DFT results

- Ge1 Hg1 O8 P2 (C2/m, monoclinic): DFT-HSE06 (remark: without LO-TO splitting) top zone-centre optical mode 1176 cm⁻¹
- Ca2 Ge3 O8 (C2/m, monoclinic): r2SCANh (remark: without LO-TO splitting) top zone-centre optical mode 727 cm⁻¹
- monoclinic hafnia (P21/c, monoclinic): PBE0 (remark: without LO-TO splitting) top zone-centre optical mode 775 cm⁻¹; vs lab value: highest zone-centre phonon 773 cm⁻¹ (Raman scattering)
- Li1 O5 V2 (Pmn21, orthorhombic): r2SCAN+U (remark: without LO-TO splitting) top zone-centre optical mode 1027 cm⁻¹; vs lab value: Li1 O5 V2 (orthorhombic layered, Pnma): highest zone-centre phonon 989 cm⁻¹ (single crystal, polarized micro-Raman)
- Bi1 Na1 Te2 (I41/amd, tetragonal): r2SCAN+rVV10 (remark: without LO-TO splitting) top zone-centre optical mode 173 cm⁻¹
- Mo1 O6 Sn2 (P42/mnm, tetragonal): DFT-HSE06 (remark: without LO-TO splitting) top zone-centre optical mode 775 cm⁻¹
- GaMoO4 (I41md): DFT-r2SCAN (remark: without LO-TO splitting) top zone-centre optical mode 837 cm⁻¹
- sillenite Bi12ZrO20: r2SCANh (remark: without LO-TO splitting) top zone-centre optical mode 689 cm⁻¹
- Cu2 Rb1 Ta1 Te4 (Ama2, orthorhombic): r2SCAN+rVV10 (remark: without LO-TO splitting) top zone-centre optical mode 231 cm⁻¹
- CdAlSbTe (Pca21): r2SCANh (remark: without LO-TO splitting) top zone-centre optical mode 320 cm⁻¹
- Ba3 La4 O9 (R3, rhombohedral): DFT-r2SCAN (remark: without LO-TO splitting) top zone-centre optical mode 595 cm⁻¹
- ferroelectric barium aluminate: r2SCANh (remark: without LO-TO splitting) top zone-centre optical mode 941 cm⁻¹